Calculations on AgLaNb2O7 (I-4m2, #119) (under 10 GPa) with GGA-PBEsol yield a cell volume per atom of 13.3 Å³/atom. Measurements on AgLaNb2O7 (I41/acd) at ambient pressure find a volume of 14.63 Å³/atom (diffraction).
With GGA-PBE, we obtain for MoMn3O8 (P2/m) (-1% biaxial strain in the (001) plane) a maximum distance from Mn to its first-shell neighbors of 1.967 Å and a lattice strain perpendicular to the (001) planes of 1.185 %.
With revPBE, we obtain for TaCr3Si4 (R3, #146) (+3% [0001] uniaxial strain) a DOS within ~0.2 eV of EF of 0.944 states/eV per atom, an E_strained − E_unstrained of 9.693 meV/atom and a uniaxial stress (tension positive) of 7.658 GPa.
Calculations on Cs2PdC2 (P-3m1, #164) (under 2 GPa) with GW (G0W0 from LDA) yield a theoretical minimum direct band gap of 2.511 eV.
Calculations on Eu5PbGe5 (P-6m2, #187) with PBE+U yield a cell volume per atom of 27.9 Å³/atom.
With GGA-PBEsol, we obtain for HfZrN2 (P-6m2, #187) a cell volume per atom of 11.6 Å³/atom.
Calculations on SnSi5Ge6 (Cm) (+1.2% uniaxial strain along [100]) with GGA-PBE (remark: doubtful: the gap is so narrow that the bands may be inverted) yield a mh* (harmonic average over directions) of 0.089 m_0.
With r2SCAN+rVV10, we obtain for Pb2InTaO6 (Pmm2, #25) (remark: doubtful) a mh* (harmonic average over directions) of 0.735 m_0.
With GGA-PBE, we obtain for Ta2NbPS10 (Pmm2, #25) a theoretical energy gap of 0.00 eV.
Calculations on Hf2ZrTiO8 (R3m) (at 2 GPa) with PET-OMAD-S (machine-learned potential) yield a cell volume per atom of 10.2 Å³/atom.
Calculations on ZnSnO2 (P4mm, #99) (under 2 GPa) with r2SCAN+rVV10 yield a mh* (harmonic average over directions) of 0.729 m_0.
Calculations on Pb2FeNbO6 (P4/mmm, #123) (-0.75% (100) biaxial strain) with PET-OMat-S (machine-learned potential) yield a cell volume per atom of 13.2 Å³/atom.
Calculations on CaHgF2I2 (R-3m, #166) with r²SCAN yield a theoretical minimum direct band gap of 2.889 eV.
Calculations on B2 ScRu with GGA-PBE yield a cell parameter a of 3.209 Å, a density of 7.337 g/cm³, a mean NN distance of 2.779 Å, a shortest Ru–neighbor distance in the first coordination shell of 2.779 Å and a maximum distance from Ru to its first-shell neighbors of 2.779 Å. When ScRu (Pm-3m) is measured, a = 3.203 Å (experimental lattice constant quoted from earlier work) and the density is 7.4 g/cm³ (B2).
Calculations on Mn2CoNb2O8 (C2/c) with PBE+U yield a magnetic moment per atom of 0.00 Bohr magnetons per atom.
With rev-vdW-DF2, we obtain for a sheet of TaMoSe4 (+1.5% uniaxial strain in its plane, at right angles to a shortest lattice vector) an electron work function of 5.65 eV.
Calculations on CsCl-type CoFe with GGA-PBEsol yield a DOS within ~0.2 eV of EF of 0.709 states/eV per atom, a spin polarization ratio near the Fermi energy of -58.45 % and a maximum local spin moment of 2.799 μB. In the lab, it shows an ordered moment of 2.9 μB (for Fe).
Calculations on Fe2P-type BaCl2 (under uniaxial strain of -1.5% in the [11-20] direction, other dimensions fixed) with HSE06@PBE yield a theoretical minimum direct band gap of 5.835 eV.
Calculations on Mn4FeVO8 (C2/m, #12) with PBE+U yield a cell volume per atom of 12.0 Å³/atom.
Calculations on Hf4C3N (Pm-3m, #221) with GGA-PBE yield a cell volume per atom of 12.3 Å³/atom.
Calculations on Fe3CoPd8 (P2/m, #10) with GGA-PBEsol yield a DOS within ~0.4 eV of EF of 0.838 states/eV per atom, a spin polarization ratio near the Fermi energy of -51.67 % and a maximum local spin moment of 3.202 μB.
Calculations on ZrTiS2Se2 (P3m1, #156) with PBE+D3(BJ) yield a cell parameter a of 3.563 Å, a c-axis length of 11.51 Å, a density of 4.740 g/cm³, a mean NN distance of 2.527 Å, a shortest Zr–neighbor distance in the first coordination shell of 2.526 Å and a maximum distance from Zr to its first-shell neighbors of 2.666 Å.
Calculations on NaLaAsI (P4/mmm, #123) with PET-OMat-S (machine-learned potential) yield a cell volume per atom of 31.7 Å³/atom.
Calculations on B2 RuV (Pm-3m, #221) with LDA (VWN) yield a DOS within ~0.2 eV of EF of 1.649 states/eV per atom and an average electron speed at the Fermi level of 2.904 10⁵ m/s.
With r²SCAN, we obtain for TiZr3O8 (I4/mmm) (on the lattice of HfZr3O8) (remark: doubtful) an electron band mass of 2.01 m_0.
Calculations on α-NiS (P63/mmc) (+2% biaxial strain in the (0001) plane) with MACE-MPA-0 (machine-learned potential) yield a lowest zone-center optical phonon frequency (negative if imaginary) of 44.41 cm-1.
With GGA-PBE, we obtain for Al2PSb (P-4m2, #115) a lowest zone-center optical phonon frequency (negative if imaginary) of 98.10 cm-1.
With GGA-PBE, we obtain for a freestanding sheet of AlN an ionization potential (IP) of 5.32 eV.
Calculations on cubic BaTiO3 (Pm-3m) with GGA-PBE (remark: doubtful: it includes the strain energy of another functional's geometry) yield a ΔE (vs. P4mm phase) of 7.47 meV/atom.
With HSE, we obtain for a freestanding sheet of In2SeS a theoretical energy gap of 2.65 eV.
With GGA-PBEsol, we obtain for MgZn2O3 (P3m1) a mh* (harmonic average over directions) of 0.778 m_0, a Voigt–Reuss–Hill shear modulus of 42.13 GPa, a Young's modulus E in the Hill approximation of 114.5 GPa, a single-crystal elastic constant C11 of 199.5 GPa and a single-crystal elastic constant C12 of 115.9 GPa.
With HSE06@PBE, we obtain for CaTe (P63/mmc, #194) a theoretical minimum direct band gap of 3.139 eV.